Computed values

At the revPBE+D3(BJ) level, ZnGeN$_2$ (space group R3m) shows an atomic volume of 11.7 Å³/atom. Experiment gives ZnGeN2 (Pna21) a volume of 11.40 Å³/atom (diffraction).

According to GGA-PBEsol, ordered Hg$_{0.8}$Zn$_{0.2}$Se (space group R3m) has a cell parameter a of 4.269 angstrom, a cell length c of 52.55 angstrom, a mass per unit volume of 7.584 g/cm3, an average nearest-neighbor distance of 2.592 angstrom, a shortest Zn–neighbor distance in the first coordination shell of 2.441 angstrom and a longest Zn–neighbour distance in the first coordination sphere of 2.549 angstrom.

At the RPBE+U level, rutile SnO$_2$ (at 4.5 GPa) shows an atomic volume of 12.6 Å³/atom. As measured, SnO2 (P42/mnm) at ambient pressure has a volume of 11.92 Å³/atom (diffraction).

At the AM05 level, Ba$_2$CuMoSe$_6$ (space group I4/m) shows a magnetic moment of 0.13 μ_B/atom.

At the LDA level, a sheet of Sn$_3$SO$_6$ (on the lattice of Pb3SO6) shows an electron affinity χ of 3.79 eV.

At the HSE06@PBE level, Zn$_2$SiO$_4$-II (+3.6% uniaxial strain along [001]) shows a theoretical direct gap E$_g$,dir of 4.702 eV. Experiment gives unstrained Zn2SiO4 (willemite, R-3) a band gap of 5.4 eV.

According to LDA, cubic GaN has an atomic volume of 11.1 Å³/atom. In experiments on GaN (P63mc), the volume is 11.52 Å³/atom (diffraction).

At the PET-OMAD-S (machine-learned potential) level, GaAlNAs (space group P3m1) shows an atomic volume of 16.1 Å³/atom.